DFT results

Formula & Symmetry & System & expt. & Functional & Remark & Result \\
\hline
nickel monosilicide & Pmmn & - & NiSi (Pnma): formation enthalpy = -85.772 kJ/mol & PBEsol & - & formation energy -0.5 eV/atom \\
TaZrSe4 & C2/c & - & - & PBE+D3(BJ) & - & density 7.254 g/cm³; mean distance to the nearest neighbour 2.615 Å; lattice constant a 12.15 Å; lattice constant b 7.175 Å; lattice constant c 6.179 Å; β of the conventional cell 90.28 ° \\
β-lead fluoride & - & - & volume = 18.02 Å³/atom (diffraction) & PET-MAD-S 1.6 (machine-learned potential) & - & volume 17 Å³/atom \\
niobium diselenide & R$\bar{3}$m & freestanding sheet, number of layers: 4 & - & optB88-vdW & - & cleavage energy 0.4 J/m2 \\
B2 ruthenium aluminide & Pm$\bar{3}$m & substitutional Ge on the Al site, sublattice concentration 1/16 & - & revTPSS & - & density of states within about 0.4 eV of the Fermi level 0.695 states/eV per atom \\
K2TaCl6 & I4/mmm & - & K2TaCl6 (Fm-3m): volume = 27.72 Å³/atom (293 K, diffraction) & MS2 & - & volume 27 Å³/atom \\
TaMo2 & Cmcm & - & - & PBEsol & - & bulk modulus 260 GPa \\
potassium bismuth sulfide & - & thin film exposing the (11$\bar{2}$0) face, thickness ~10 Å, Ag replacing the outermost K atoms & - & r2SCAN & - & electron affinity 4.4 eV \\
SnBa$_{2}$ & Pnma & (010) facet, 8.3 Å thick layer & - & WC & - & work function 2.5 eV \\
HfSSe & P3m1 & freestanding sheet, number of layers: 2 & - & PBE0@PBE & - & computed band gap 2.1 eV \\
Au$_{3}$Pd & I4/mmm & (100) facet, 6.1 Å thick layer & - & PBEsol & - & surface energy 1.4 J/m2 \\
ReMoS$_{4}$ & C2/m & freestanding sheet, thickness 1 layer & - & r2SCAN & - & density of states within about 0.2 eV of the Fermi level 0.484 states/eV per atom \\
Ta2O5 & Cmmm & (110) surface, 11.1 Å film & bulk Ta2O5 (phase not stated): band gap = 4.2 eV (300 K) & PBE & - & computed band gap 2.4 eV \\
W$_{3}$Ge$_{2}$Si$_{4}$ & C2/m & (010) facet, 4.6 Å thick layer & - & PBEsol & - & mean distance to the nearest neighbour 2.517 Å; distance between the film's outermost nuclei 3.883 Å; shortest distance between two atoms 2.459 Å \\
iron tetraboride & Pnnm & (010) facet, 5.3 Å thick layer & - & PBE & doubtful & work function 6.0 eV \\
MnCdTe$_{2}$ & Cm & neutral native Te interstitial, 32-atom host supercell & - & r2SCAN & - & net spin moment of the cell 0.000 μB; largest spin moment on one atom 4.316 μB \\
ZrHfS$_{4}$ & - & freestanding sheet & - & optB88-vdW & - & ionization potential 6.5 eV \\
tetragonal hafnium oxide & - & - & HfO2 (phase not stated): density = 10.2 g/cm³ & PBEsol & - & lattice constant a 3.552 Å; lattice constant c 5.147 Å; density 10.77 g/cm³ \\
γ-nickel orthosilicate & - & - & formation enthalpy = -1390 kJ/mol (powder, 298.15 K) & LDA & doubtful & formation energy -1.7 eV/atom \\
SnGeSe$_{2}$ & Pmc2$_{1}$ & neutral Sn-site vacancy, supercell size: 32 atoms, reference: pure elements & - & PET-OMAD-S (machine-learned potential) & doubtful: it includes the strain energy of another functional's geometry & formation energy 1.7 eV \\
Ga$_{6}$P$_{2}$AsSb$_{3}$ & Pm & neutral Ga-site vacancy (site 1 of 6), supercell size: 24 atoms, reference: pure elements & - & LDA & doubtful: it includes the strain energy of another functional's geometry & formation energy 2.0 eV \\
NiFe & C2/m & (100) surface, 4.1 Å film & - & PBEsol & - & density of states within about 0.2 eV of the Fermi level 1.156 states/eV per atom; spin polarisation near the Fermi level -70.58 %; largest spin moment on one atom 2.796 μB \\
TiGeSi & C2/c & (001) facet, 10.9 Å thick layer & - & PBE & - & work function 3.9 eV \\
2H-tin disulfide & P$\bar{3}$m1 & freestanding sheet, number of layers: 2 & SnS2 (P-3m1): band gap = 2.27 eV (monolayer) & HSE06@PBE & - & computed band gap 2.3 eV \\
In2VPO8 & Amm2 & - & - & CHGNet 0.3.0 (machine-learned potential) & - & transverse speed of sound in a polycrystal 2.444 km/s; elastic Debye temperature 342.9 K \\
Al$_{3}$GaO$_{6}$ & R$\bar{3}$ & substitutional Ge on the Ga site, sublattice concentration 1/4 & - & PBE+D3 & doubtful: it includes the strain energy of another functional's geometry & substitution energy 2.9 eV \\
NiPtSi$_{2}$ & Pmc2$_{1}$ & (010) facet, 17.6 Å thick layer & - & PBEsol & - & density of states within about 0.2 eV of the Fermi level 0.439 states/eV per atom \\
Ga$_{2}$Al$_{2}$P$_{3}$As & Amm2 & - & - & PBEsol0 & - & computed band gap 2.6 eV \\
molybdenum phosphide & P$\bar{6}$m2 & - & - & PBE & doubtful: it includes the strain energy of another functional's geometry & formation energy -0.7 eV/atom \\
rutile germanium dioxide & - & (100) facet, 6.6 Å thick layer & bulk GeO2 (rutile, P42/mnm): band gap = 4.68 eV & PBE+D3(BJ) & - & computed smallest direct gap 2.026 eV \\
rock-salt magnesium selenide & Fm$\bar{3}$m & (001) facet, 8.2 Å thick layer & - & revPBE & - & electron affinity 3.4 eV \\
GaB$_{6}$As & C2 & - & - & PBE & - & density of states within about 0.4 eV of the Fermi level 0.149 states/eV per atom \\